r²SCAN+rVV10 run on O₄TiW (space group I4̄m2) finished: calculated energy band gap = 0.00 eV
DFT-PBE run on SrTiO3 (space group P63/mmc) finished: unit-cell edge length a = 5.626 Å, c-axis lattice parameter = 13.86 Å, mass per unit volume = 4.810 g/cm^3, mean nearest-neighbor separation = 2.101 Å, minimum nearest-neighbour distance for Ti = 1.918 Å [expt.: SrTiO3 (perovskite, Pm-3m): density 5.12 g/cm³ (from unit-cell volume)]
DFT-PBE run on As₄GaIn₃ (space group Amm2), under an applied pressure of 8 GPa finished: unit-cell edge length a = 4.131 Å, cell parameter along the b axis = 8.274 Å, c-axis lattice parameter = 11.69 Å, mass per unit volume = 5.934 g/cm^3, mean nearest-neighbor separation = 2.489 Å, smallest first-neighbour distance of indium = 2.543 Å
PW91 run on As₂Li₃O₆Sb (space group C2/m) finished: calculated min. direct gap = 0.674 eV
SCAN run on Fe₅Pt₃ (space group Im3̄m), keeping the Fe₅Ni₃ lattice finished: magnetic moment per atom = 1.96 μB/atom
DFT-PBE run on zinc blende CdO finished: volume = 16.9 Å^3/atom [expt.: CdO (Fm-3m): volume 12.95 Å³/atom (diffraction)]
DFT-PBEsol run on VSiC2 (space group P3m1), on the lattice of WSiC2 finished: calculated energy band gap = 0.00 eV
PET-OMAD-S (machine-learned potential) run on In4GaSb5 (space group Imm2) finished: Hill-averaged shear modulus GH = 20.47 GPa, VRH Young's modulus = 52.70 GPa, Hill-averaged Poisson ratio = 0.287, empirically estimated Vickers hardness = 3.091 GPa, polycrystalline longitudinal sound velocity = 3.478 km s⁻¹, S-wave velocity of the polycrystalline material = 1.900 km s⁻¹